Task: estimate the HISS result for the (10-10) surface of Sc3IrGa5 (space group P-62m) (11.4 Å film).
Answer: calculated band gap 0.00 eV

Q: What does PBEsol give for a (110) slab of Rh1 W1 (approx. thickness: 8 Å, orientation: {100} (parent cubic basis), substitution: Co for outermost Rh)?
A: The calculated band gap is 0.00 eV.

Q: What does PBEsol give for ZrNiGe half-Heusler?
A: The calculated band gap is 0.72 eV.

Task: estimate the r2SCAN result for K1 Li2 Sb1 (space group Pmmn, No. 59).
Answer: calculated band gap 1.38 eV

Task: estimate the vdW-DF3-opt2 result for Al1 Co1 Ge1 (space group P4/nmm, No. 129).
Answer: calculated band gap 0.00 eV

Task: estimate the MS-B86bl result for Zn3Cd2S3Se2 (space group Immm).
Answer: calculated band gap 0.00 eV

Task: estimate the PBEsol+DMFT result for Co1 Cr1 Ti2 (space group Fm$\bar{3}$m, No. 225).
Answer: calculated band gap 0.00 eV

Q: What does LDA give for the (11$\bar{2}$0) hexagonal NbSi$_2$ surface (4.0 Å thick)?
A: The calculated band gap is 0.00 eV.
Experiment gives bulk NbSi2 (P6222) a band gap of 0 eV (a metal, no gap).

Q: What does HSE06 give for the (110) Al1 Na1 Se2 surface (space group I$\bar{4}$2d, No. 122) (7.0 Å thick)?
A: The calculated band gap is 3.49 eV.

Task: estimate the r2SCAN+SOC result for Hf1 In1 N1 Ti1 (space group P$\bar{3}$m1, No. 164).
Answer: calculated band gap 0.00 eV

Task: estimate the BEEF-vdW result for the (100) surface of LaPd6Te2 (space group I4mm) (4.1 Å film).
Answer: calculated band gap 0.00 eV

Q: What does HSE06 give for the (100) Ba1 Mg2 O3 surface (space group Immm, No. 71) (7.1 Å thick)?
A: The calculated band gap is 3.86 eV.

Task: estimate the r2SCAN result for Bi3 Sc1 Se6 (space group P2$_1$/m, No. 11).
Answer: calculated band gap 0.97 eV

Task: estimate the r2SCAN result for a free-standing 2D crystal of Nb1 S4 Sn1 (space group C2/m, No. 12) (2L).
Answer: calculated band gap 0.00 eV

Task: estimate the r2SCAN+rVV10 result for the (10-10) surface of Ni2Zn2Ge (space group P-3m1) (6.8 Å film).
Answer: calculated band gap 0.00 eV

Q: What does HSE06 give for the (110) Al2 Au1 Sc3 surface (space group P4/mmm, No. 123) (9.6 Å thick)?
A: The calculated band gap is 0.00 eV.